DFT results

Compound & Symmetry & System & Functional & Remark & Result & expt. \\
\hline
SnGaMg₄ & - & film, in (101) orientation,, ~11 Å slab cut parallel to {111} of the cubic parent structure, with Al occupying the outermost Mg sites & PBEsol & doubtful & density of states within about 0.2 eV of the Fermi level 0.360 states/eV per atom & - \\
(001) CaSe₂O₅ surface & C2/c, monoclinic & film 8.0 angstroms in thickness & PBEsol & - & ionization energy 6.4 eV & - \\
RaBr₄ & P1̄, triclinic & - & MS2 & - & theoretical band gap 2.4 eV & - \\
Ir2CoGe4 & C2/m & - & SevenNet-l3i5 (machine-learned potential) & - & lowest optical phonon at the zone centre (negative if imaginary) 83.34 cm⁻¹ & - \\
Hg₂Mg₃Se₅ & I4̄m2, tetragonal & - & HSE06 & - & volume 28 Å³ per atom & - \\
(100) Mn₃Si surface & Pmmn, orthorhombic & film 10.2 angstroms in thickness & r2SCAN & doubtful & work function 4.6 eV & - \\
NiSeS & P213 & (001) surface, 11.3 Å film & HISS & doubtful & theoretical smallest direct gap 0.434 eV & - \\
c-Zr3N4 & I-43d & - & r2SCAN & - & volume 11 Å³ per atom & volume 10.94 Å³/atom (diffraction) \\